With PW91+SOC, we obtain for TiTaO₄ [No. 65] a net magnetization of 0.11 μ_B/atom.
With LDA (VWN), we obtain for VSSe [P-6m2] (+2% biaxial strain in the (0001) plane, other dimensions held) a net magnetization of 0.15 μ_B/atom.
Calculations on CaMn₂P₂ [No. 164] (moments aligned ferromagnetically) with DFT-PBEsol yield a net magnetization of 0.67 μ_B/atom.
With DFT-PBE, we obtain for VSnSe₄ [No. 156] (at 1.5 gigapascals) a net magnetization of 0.19 μ_B/atom.
In the lab, unstrained SrRuO3 (orthorhombic) shows a saturation moment per atom of 0.28 μB (low temperature). Calculations on SrRuO3 [I4/mcm] (+3% uniaxial strain along [110], other dimensions held) with DFT (LDA) yield a net magnetization of 0.29 μ_B/atom.
Calculations on Sr2ScMnO5F [Pmmm] (on the lattice of Sr2GaMnO5F) with DFT-PBE yield a net magnetization of 0.30 μ_B/atom.
Experimentally, FeNi2 (alloy, Fm-3m) has a saturation moment per atom of 1.444 μB (2 K, SQUID). With DFT-PBEsol, we obtain for FeNi₂ [No. 65] a net magnetization of 1.35 μ_B/atom.
Calculations on NiWO4 [P2/c] (spins ferromagnetic) with DFT (LDA) yield a net magnetization of 0.33 μ_B/atom.